Calculated properties

[DFT-PBEsol] Pt2Ni9Ge in No. 139, I4/mmm order with 67% unlike pairs: atomic volume = 11 Å^3/atom
[DFT-PBEsol] 2H-barium nickelate, -1% biaxial strain in the (0001) plane: atomic volume = 13 Å^3/atom; vs experiment: unstrained BaNiO3 (P63/mmc): volume = 13.20 Å³/atom (diffraction)